DFT results

Calculations on AgSnGaF6 (P3) (-0.75% biaxial strain in the (0001) plane) with r2SCAN+rVV10 yield an out-of-plane strain ε⊥ for the (0001) orientation of 0.641 %. With r2SCAN meta-GGA, we obtain for NbSbTi (P4/nmm) a density of electronic states g(E) within roughly 0.2 eV on either side of the Fermi level of 0.508 states/eV per atom. With GFN1-xTB (tight binding), we obtain for 6H-SiC (P63mc) a mean atomic volume of 11.3 A^3/atom. Experiment gives it a volume of 10.36 Å³/atom (6-layer polytype, diffraction). With MS-B86bl, we obtain for Ag₃LiSc₄ (P4/mmm) a density of electronic states g(E) within roughly 0.2 eV on either side of the Fermi level of 0.805 states/eV per atom. Calculations on Ta2MnIr2NiZn2 (P-4m2) with GGA-PBEsol yield a formation energy of -0.37 eV/atom. With r2SCAN meta-GGA, we obtain for Nb₁₀W (C2/m) (on the lattice of WMo10) a density of electronic states g(E) within roughly 0.4 eV on either side of the Fermi level of 1.077 states/eV per atom. With r2SCAN meta-GGA, we obtain for Hg4Mg2SeTe5 (Cm) a ρ of 6.435 g cm⁻³, a mean NN distance of 2.767 Å, an a of 15.12 Å, a unit-cell parameter b of 4.584 Å, a c-axis length of 12.88 Å and a lattice angle β of the conventional cell of 115.0 deg. Calculations on CsF₆KRh (P3m1) (+1.5% shear strain between [0001] and [1-100]) with HSE06 hybrid DFT yield a calculated E_gap of 2.25 eV.